Calculated properties

Formula & Space group & Case & Theory & Remark & Ionization potential [eV] & experiment \\
\hline
rhombohedral PdHfO$_{3}$ & R$\bar{3}$ & (11$\bar{2}$0) slab, 8.2 Å thick layer & r2SCAN & doubtful: the cells may differ in a second way, such as a distortion that only some of them made, so their differences needn't come from the stated change & 6.08 & - \\
GeSiN2O & Cm & (010) surface, 8.9 Å film & r2SCAN & - & 6.83 & - \\
tetragonal KNa$_{2}$AsO$_{4}$ & I$\bar{4}$2m & (100) slab, 8.6 Å thick layer & r2SCAN & - & 6.55 & - \\
rhombohedral ordered LiTa$_{0.5}$Nb$_{0.5}$O$_{3}$ & R$\bar{3}$ & (11$\bar{2}$0) slab, 10.3 Å thick layer & PBE & - & 7.09 & - \\
hexagonal InS (indium monosulfide) & P6$_{3}$/mmc & two-dimensional crystal, thickness 1 layer & HSE06 & - & 6.95 & - \\
orthorhombic ordered W$_{0.5}$Mo$_{0.5}$Se$_{2}$ & Pmmn & two-dimensional crystal, thickness 1 layer & PBE+D3(BJ) & - & 5.17 & - \\
cubic boron arsenide & F$\bar{4}$3m & (110) slab, 13.5 Å thick layer & PBE & - & 5.00 & - \\
Mg3NP & Pnma & (100) surface, 5.9 Å film & LDA & - & 3.88 & - \\
SnSi2 & Imm2 & (010) surface, 6.2 Å film, hydrogen-capped & PBEsol & - & 4.81 & - \\
rhombohedral GeSb$_{2}$Te$_{4}$ (GST124) & R3m & two-dimensional crystal, thickness 1 layer & PBEsol & doubtful & 5.21 & - \\
rhombohedral ordered Ga$_{0.5}$Al$_{1.5}$O$_{3}$ & R$\bar{3}$ & (11$\bar{2}$0) slab, 4.8 Å thick layer & PBE0@PBE & - & 8.62 & - \\
MoSe$_{2}$ (molybdenum diselenide) & - & P-on-Se substitution (P$_{Se}$) in a sheet, 7.14% P doping & HSE03 & - & 5.60 & - \\
monoclinic Zr$_{2}$SnPtS$_{8}$ & C2/m & two-dimensional crystal, 2-layer & PBE+D3(BJ) & - & 6.39 & - \\
zinc-blende CdTe & F-43m & (110) surface, 13.9 Å film & r²SCAN+D4 & - & 5.49 & ionisation energy = 5.78 eV ((110) face) \\
monoclinic ordered In$_{0.8}$Al$_{0.2}$P$_{0.6}$Sb$_{0.4}$ & Cm & (010) slab, 8.5 Å thick layer & HSE06 & - & 5.41 & - \\
monoclinic lithium sulfate & - & (001) slab, 8.0 Å thick layer & LDA & - & 7.26 & - \\